Computed values

When Ca2Pt2In (No. 71) (element: H) is calculated with r2SCAN, the average binding energy Eb of the hydrogen filling the structure is 0.39 eV. When KCN (No. 186) is calculated with HSE06, the calculated direct gap Eg^dir is 7.07 eV. We ran PBE on YPt2B2 (No. 15) (spin polarisation off) and found that its heat of formation is -0.8 eV atom⁻¹. We ran PBEsol, on the structure from r2SCAN+rVV10, of the electrons alone, at long wavelengths on HgPt(CN)2 (No. 31) and found that its n (PBEsol) is 2.777 and its optical birefringence from the PBEsol functional is 0.914. We ran PBE on Ti5ON4 (I4/mmm) and found that its calculated electronic band gap is 0.0 eV. We ran r2SCAN on V9Ir3Si4 (No. 25) and found that its net spin moment is 0.0 μB/atom. We ran r2SCAN on ordered Cs0.5K0.5PdF3 (No. 225) and found that its maximum local moment m_max is 1.23 Bohr magnetons, its μ0M is 0.00 T and its ferromagnetic stabilization energy relative to the lowest competing magnetic order is -394 meV per magnetic atom. We ran r2SCAN on HfNiGe (No. 62) and found that its net spin moment is 0.0 μB/atom. We ran r2SCAN+U on Ca2CrMoO6 (P21/c) and found that its D_calc is 4.77 g cm⁻³ and its formation energy with respect to competing phases is 3 meV atom⁻¹. When Cs2Hg3Te4 (No. 132) (spin polarisation off) is calculated with r2SCAN+rVV10, the bulk modulus K is 20 GPa. We ran the learned potential PET-MAD, at its own relaxed structure and not DFT's on Tl2HgF6 (No. 129) and found that its volume per atom (ML potential) is 19.55 Å³/atom, its energy of formation ΔEf from a machine-learned interatomic potential is -1.796 eV atom⁻¹ and its energy above competing phases from a machine-learned potential is 33 meV atom⁻¹. We ran PBEsol on KMnF4 (P21/c) and found that its V/N is 15 Å³/atom. We ran r2SCAN on NiAl2 (No. 225) and found that its calculated electronic band gap is 0.0 eV. When GdBiNb2O8 (No. 5) is calculated with r2SCAN (remark: the magnetic order is undecided), the maximum local moment m_max is 6.88 Bohr magnetons, the μ0M is 0.52 T and the ferromagnetic stabilization energy relative to the lowest competing magnetic order is 0.0 meV per magnetic atom. When ScPaF8 (No. 89) is calculated with r2SCAN+rVV10, the D_calc is 6.02 g cm⁻³ and the cohesive energy Ec is 5.94 eV atom⁻¹. We ran a study of an altermagnet's splitting in HSE06 (with r2SCAN+U's k-mesh correction) on CrF3 (R-3c) and found that its mean altermagnetic spin-splitting energy calculated with the HSE06 hybrid functional is 0.017 eV. When Rh5Si3 (Pbam) is calculated with r2SCAN, the V/N is 13 Å³/atom. When BaNiC2 (No. 129) is calculated with HSE06, the calculated direct gap Eg^dir is 0.88 eV. We ran r2SCAN on SnH4 (No. 15) and found that its V/N is 16 Å³/atom. We ran r2SCAN+D4 on NO2 (No. 8) and found that its V/N is 13 Å³/atom. Experimentally, NO2 (P21/c) has a volume of 13.54 Å³/atom (228 K, diffraction). We ran r2SCAN on La2RhSn4 (No. 2) and found that its V/N is 27 Å³/atom. When Mg2V3N5 (No. 2) is calculated with r2SCAN, the heat of formation is -1.2 eV atom⁻¹. When MgTi2Se4 (No. 227) is calculated with r2SCAN, the heat of formation is -1.3 eV atom⁻¹. We ran an optimally tuned hybrid with spin-orbit coupling on LiGaO2 (No. 33) and found that its calculated electronic band gap is 6.4 eV. In the lab, it shows a band gap of 5.6 eV (orthorhombic). We ran HSE06 on LiBO2 (No. 26) and found that its calculated electronic band gap is 8.4 eV. As measured, LiBO2 (P21/c) has an optical gap of 7.56 eV (vacuum-UV transmission cutoff). We ran HSEsol on YAgSe2 (P-3m1) and found that its calculated electronic band gap is 1.7 eV. When LiMnCrF6 (No. 146) is calculated with PBE, the D_calc is 3.39 g cm⁻³, the formation energy with respect to competing phases is 1 meV atom⁻¹ and the cohesive energy Ec is 4.46 eV atom⁻¹. As measured, LiMnCrF6 (trigonal, P321) has a density of 3.698 g/cm³ (X-ray density). We ran r2SCAN on Y3Co2 (No. 58) and found that its D_calc is 5.50 g cm⁻³, its formation energy with respect to competing phases is 51 meV atom⁻¹, its cohesive energy Ec is 4.40 eV atom⁻¹ and its total DOS at the Fermi energy is 0.65 per eV per atom. When it is measured, the density is 5.58 g/cm³ (single crystal, X-ray density, X-ray diffraction). When HfGe2O6 (No. 136) is calculated with r2SCAN, the V/N is 10 Å³/atom. We ran r2SCAN+U on CoPO4 (No. 82) and found that its D_calc is 2.78 g cm⁻³. We ran PBE on Ba2Lu3F13 (No. 8) and found that its D_calc is 5.76 g cm⁻³, its formation energy with respect to competing phases is 52 meV atom⁻¹ and its cohesive energy Ec is 5.69 eV atom⁻¹. We ran r2SCAN on BaFeSi (No. 11) and found that its V/N is 28 Å³/atom.